First-principles data

Calculations on Ag3Sr2BaO6 [C2/m, #12] with SevenNet-l3i5 (machine-learned potential) yield a mean atomic volume of 16.2 Å³/atom. Calculations on delafossite CuSmO2 with N12 yield a mean atomic volume of 16.4 Å³/atom. In the lab, it shows a volume of 16.51 Å³/atom (diffraction).